How well do first-principles methods describe C2H8AgClN2O4 (P21/c)?

Volume. Experiment gives 9.78 Å³/atom (293 K, diffraction). Calculations give 9.05 Å³/atom with r2SCAN+rVV10.